Simulation summary

## C10H18Br2N4S2Sn (space group P-1)
SCAN0 results
theoretical VBM–CBM gap: 5.5 eV

## SrMgGe4 (space group P6/mmm)
r²SCAN results
average volume per atom: 22 Å³ per atom

## CrCo5 (space group P-62m)
GGA-PBEsol results
remark: doubtful
theoretical VBM–CBM gap: 0.0 eV

## Cs3PSeS2 (space group Cm), Cm ordered phase, 33% dissimilar pairs
GGA-PBEsol results
remark: doubtful
directional harmonic mean hole mass ⟨1/mh*⟩⁻¹: 2.244 m₀

## Na2InAlTe4 (space group I-4)
r²SCAN results
remark: without LO-TO splitting
maximum zone-center phonon frequency (no LO-TO splitting): 316 cm⁻¹

## HfTe2 (space group P63mc), +0.8% biaxial strain in the (0001) plane
rev-vdW-DF2 results
density of states N(E) averaged over approximately EF ± 0.2 eV: 0.288 states/eV per atom
strain energy per atom: 0.820 meV atom⁻¹
avg. in-plane stress (+ = tension): 0.572 GPa

## Au7Cu2In2 (space group Immm), +3% biaxial strain in the (001) plane
r²SCAN results
density of states N(E) averaged over approximately EF ± 0.4 eV: 0.303 states/eV per atom
avg. in-plane stress (+ = tension): 2.734 GPa

## InFeB2O6 (space group R-3), moments aligned ↑↑↓
LDA+U results
net magnetic moment μ: 0.2 μ_B/atom

## LiCoSe2 (space group R-3m)
r²SCAN results
E_form: -0.7 eV per atom

## Ni2MoGe2Si4 (space group C222)
r²SCAN results
density: 6.328 g/cm³
average distance from each atom to its closest neighbor: 2.422 Å
cell length a: 4.698 Å
lattice parameter b: 7.885 Å
unit cell dimension c: 6.672 Å
mean distance d_avg of the 10 nearest atoms from the Ni site: 2.640 Å

## pyrochlore NaTaO3
LDA results
E_form: -2.9 eV per atom
lab value: NaTaO3 (orthorhombic perovskite, Pnma): formation enthalpy -1378 kJ/mol, or -2.856 eV/atom (powder, 298 K, oxide melt solution calorimetry with thermochemical cycle)

## Mn4SnSe8 (space group R-3m), opposite spins on successive (10-10) layers
GGA-PBEsol results
average volume per atom: 23 Å³ per atom